Formula; Space group; Theory; Remark; Result; lab value
rhombohedral Ba₂CrNbO₆; #166; HSE06; -; computed direct band gap 4.10 eV; -
orthorhombic Zn₃WN₄; #31; HSE06; -; "computed direct band gap 4.04 eV; computed band gap in the presence of spin-orbit coupling 3.83 eV; crystallographic density Dx 7.36 g cm⁻³; energy relative to competing phases -126 meV atom⁻¹"; band gap = 4.0 eV (powder, diffuse reflectance)
tetragonal MgAl₂GeN₄; #121; r2SCAN; -; computed direct band gap 3.94 eV; -
olivine-type Mg₂SiS₄; -; HSE06; -; computed direct band gap 4.03 eV; -
orthorhombic Sr₃Bi₂O; #55; HSE06; -; computed direct band gap 0.28 eV; -
cubic cesium bismuthide; #225; HSE06; -; computed direct band gap 1.40 eV; -
MgZnTeSe; Pca21; HSE06; -; computed direct band gap 2.78 eV; -
orthorhombic SmTmO₃; #62; PBE0; 4f levels left out; "computed direct band gap 7.06 eV; computed band gap in the presence of spin-orbit coupling 7.03 eV"; -
orthorhombic MgBON; #29; HSE06; -; "computed direct band gap 6.03 eV; crystallographic density Dx 3.26 g cm⁻³; energy relative to competing phases 250 meV atom⁻¹"; -
tetragonal LiCuAl₂S₄; #82; HSE06; -; computed direct band gap 3.63 eV; -
triclinic Bi₄Ta₂O₁₁; #2; HSE06; -; "computed direct band gap 4.08 eV; computed band gap in the presence of spin-orbit coupling 3.65 eV"; -
tetragonal AgMg₂AlSe₄; #121; HSE06; -; "computed direct band gap 2.90 eV; crystallographic density Dx 4.05 g cm⁻³; energy relative to competing phases -2 meV atom⁻¹"; -
CoSeO4·H2O; C2/c; HSE06; -; computed direct band gap 4.31 eV; -
monoclinic Cu₂MgSiSeS₃; #8; HSE06; -; "computed direct band gap 2.68 eV; computed band gap in the presence of spin-orbit coupling 2.67 eV; crystallographic density Dx 3.74 g cm⁻³; energy relative to competing phases 7 meV atom⁻¹"; -
orthorhombic silicon monoselenide; #36; HSE06; -; computed direct band gap 0.99 eV; -
rock-salt lanthanum phosphide; -; r2SCAN; -; computed direct band gap 0.36 eV; -
orthorhombic Te₂SeO₇; #31; HSE06; -; computed direct band gap 4.70 eV; -
YMnFeO5; Pbam; r²SCAN+U; -; "computed direct band gap 2.08 eV; computed band gap in the presence of spin-orbit coupling 1.39 eV"; -
In3GaN4; Cm; HSE06; -; computed direct band gap 1.01 eV; -
ZnGaPS; Pmm2; HSE06; -; "computed direct band gap 1.80 eV; crystallographic density Dx 4.04 g cm⁻³; energy relative to competing phases 94 meV atom⁻¹"; -
monoclinic Ca₂Mg(BO₃)₂; #12; HSE06; -; computed direct band gap 6.30 eV; -
orthorhombic Cu₂CdGeSe₂S₂; #31; HSE06; -; computed direct band gap 1.19 eV; -
pseudowollastonite-type BaGeO3; C2/c; HSE06; -; "computed direct band gap 5.47 eV; crystallographic density Dx 4.67 g cm⁻³; energy relative to competing phases -57 meV atom⁻¹"; BaGeO3 (hexagonal): density = 4.73 g/cm³
monoclinic NdMoO₄; #15; HSE06; 4f levels left out; computed direct band gap 1.33 eV; -
Mg2Al2Se5; P-3m1; HSE06; -; computed direct band gap 2.07 eV; -
tetragonal Ba₃InSe₄Cl; #140; HSE06; -; "computed direct band gap 3.37 eV; crystallographic density Dx 5.18 g cm⁻³; energy relative to competing phases 27 meV atom⁻¹"; -
KGaTe2; I-42d; HSE06; -; "computed direct band gap 2.20 eV; computed band gap in the presence of spin-orbit coupling 2.04 eV; crystallographic density Dx 4.08 g cm⁻³; energy relative to competing phases 35 meV atom⁻¹"; -
double perovskite Ca₂ScNbO₆; -; HSE06; -; "computed direct band gap 4.91 eV; computed band gap in the presence of spin-orbit coupling 4.89 eV"; -
orthorhombic strontium hafnate; #62; HSE06; -; computed direct band gap 5.86 eV; SrHfO3 (Pnma): band gap = 6.1 eV (film, spectroscopic ellipsometry)
tetragonal beryllium diphosphide; #141; HSE06; -; computed direct band gap 0.41 eV; -
monoclinic Ag₂HgSiSe₄; #7; HSE06; -; computed direct band gap 1.40 eV; -
triclinic bismuth tantalate; #2; HSE06; -; "computed direct band gap 4.17 eV; computed band gap in the presence of spin-orbit coupling 3.78 eV"; band gap = 3.06 eV (powder, UV-vis diffuse reflectance), band gap = 2.77 eV (powder, UV-visible diffuse reflectance)